Calculated properties

| compound | space group | method | cell volume per atom [Å³/atom] | lab value |
|---|---|---|---|---|
| BiCdSe2I | C2/m | r2SCAN+rVV10 | 29.1 | volume 29.18 Å³/atom (293 K, diffraction) |